Calculated properties

We ran r2SCAN+rVV10 on the (10-12) surface of Y4InN3 (space group P63/mmc) and found that its work function φ is 2.9 eV. We ran r2SCAN on AgIrF6 (space group R-3, #148) and found that its net magnetization is 0.0 μ_B/atom. We ran optB86b-vdW on SrSn2O3 (space group Pcca, #54) and found that its net magnetization is 0.0 μ_B/atom. When GaTaO4 (space group C2/m, #12) is calculated with HSE06, the calculated Eg is 5.8 eV. In experiments on GaTaO4 (P2/c), the band gap is 4.61 eV (powder, diffuse reflectance). We ran r2SCAN on interstitial O in AlHf4N3 (space group P63/mmc) and found that its binding energy of an extra oxygen atom to the host lattice is 4.24 eV, its partial atomic volume of a single added O atom is 1.7 Å3 and its change in the cell's net magnetic moment due to a single oxygen interstitial is 0.00 Bohr magnetons. When Ga5P3Te3 (space group Pmm2, #25) is calculated with HSE06 with spin-orbit coupling where it matters, at 300 K, the HSE06 density-of-states hole mass mdh is 0.74 m_e. When Ca3GaN3 (space group P21/c, #14) is calculated with HSE06, the calculated Eg is 3.4 eV. We ran band alignment in G0W0 (on r2SCAN's bands) on a defect chalcopyrite ZnGa2Te4(102) slab (space group I-4, #82) and found that its one-shot GW electron affinity at the most stable facet is 4.14 eV. We ran r2SCAN on an ilmenite-type ZnGeO3(0001) slab and found that its IP is 6.7 eV. We ran HSE06 on melilite-type Sr2Ga2GeO7 and found that its calculated Eg is 4.8 eV. We ran HSE06 on SrPrCuSe3 (space group Pnma) (remark: without spin-orbit coupling) and found that its p-type Fermi surface complexity factor calculated with the HSE06 hybrid functional is 2.1, its minimum effective mass of holes over all directions at the HSE06 level is 0.94 m_e, its HSE06 hole effective mass along the heaviest direction is 1.79 m_e, its min[E_VB1(k) − E_VB2(k)] for the top two valence bands near the VBM (HSE06) is 0.00 eV, its assured p-type complexity factor at the HSE06 level is 2.1 and its assured DOS mass md* for holes from HSE06 is 1.90 m_e. We ran r2SCAN on Fe6CoAl (space group R3m, #160) and found that its shear modulus is 84 GPa and its tensile modulus is 218 GPa. We ran HSE06 on BiSc7In24S48 (space group R3, #146) and found that its calculated Eg is 1.9 eV. When an In6Sn7(0001) slab (space group R-3m, #166) is calculated with RPBE, the surface formation energy is 0.2 J m-2. When a Sr3Ru2O7(100) slab (space group Cmc21, #36) is calculated with r2SCAN, the non-dissociative H2 adsorption energy with the r2SCAN functional is -0.10 eV. When Ba2Ti3O8 (space group C2/m, #12) is calculated with DD-r2SCANH with spin-orbit coupling, the calculated Eg is 5.1 eV. When Gd12Nb3SbO28 (space group C2/m, #12) is calculated with r2SCAN, the density is 7.55 g/cm3, the decomposition energy ΔEd (compound minus competing phases) is 3 meV atom⁻¹ and the cohesion energy is 6.84 eV per atom. When Na2Ni(C3H2O3N3)4·6H2O (space group P-1) is calculated with r2SCAN+rVV10, the volume is 9 Å3/atom. When As2TeSe2 (space group C2/m, #12) is calculated with vdW-DF3-opt2, the calculated Eg is 0.3 eV. In experiments on As2TeSe2 (amorphous), the optical gap is 1.01 eV (optical absorption edge). When a DyFe4Al8(211) slab (space group I4/mmm, #139) is calculated with r2SCAN, the surface formation energy is 1.9 J m-2. When interstitial Ne (Ne_{i}) in BaMg3Ga2 (space group C2/m, #12) is calculated with r2SCAN, the binding energy of an extra neon atom to the host lattice is -0.99 eV, the partial atomic volume of a single added Ne atom is 13.3 Å3 and the change in the cell's net magnetic moment due to a single neon interstitial is 0.00 Bohr magnetons. When Y5TeSe4 (space group C2/m) is calculated with r2SCAN+rVV10, the shear modulus is 35 GPa and the tensile modulus is 92 GPa. We ran r2SCAN on Ba2YNiPO3 (space group P4/nmm) and found that its elongation of the equilibrium crystal shape is 1.11, its Wulff shape flatness is 1, its weighted surface energy of the Wulff shape is 0.67 J m-2, its nanoparticle formation energy (size 5 nm) is -2.395 eV per atom and its area fraction of {001} facets in the Wulff shape is 9.5 %. When TlCo3S3 (space group P63/m, #176) (no spin) is calculated with r2SCAN, the formation energy from the elements is -0.2 eV per atom. When SrCu5Al7 (space group Imm2) is calculated with r2SCAN, the surface energy for the energetically favored orientation and termination is 0.88 J m-2 and the work function ϕ of the energetically favoured termination of the easiest-to-form crystal face is 3.63 eV. When ordered BeSn0.875Si0.125As1.5P0.5 (space group P1, #1) is calculated with r2SCANh, the net magnetization is 0.0 μ_B/atom. When LaV3O9 (space group C2221) is calculated with HSEsol, the volume is 16 Å3/atom. When Ba7Ge(O2)8 (space group P1) (no spin) is calculated with PBE0, the calculated Eg is 5.0 eV. When ordered Ba0.5Sr0.5La2O4 (space group Pmc21, #26) is calculated with DD-r2SCANH with spin-orbit coupling, the bandgap difference (lowest direct − fundamental, DD-r2SCANH) is 0.12 eV. When GdAg2 (space group I4/mmm, #139) is calculated with r2SCAN, the elongation of the equilibrium crystal shape is 1.16, the Wulff shape flatness is 1, the area fraction of the dominant facet family in the Wulff shape is 34 %, the weighted surface energy of the Wulff shape is 1.08 J m-2, the nanoparticle formation energy (size 5 nm) is -0.060 eV per atom and the particle sphericity from the Wulff construction is 0.93. We ran r2SCAN+U on Sr7Cu8PdO16 (space group C2/m) and found that its formation energy from the elements is -1.8 eV per atom. When Mg15HgZn8Se16S8 (space group P1, #1) is calculated with r2SCANh, the calculated Eg is 3.3 eV.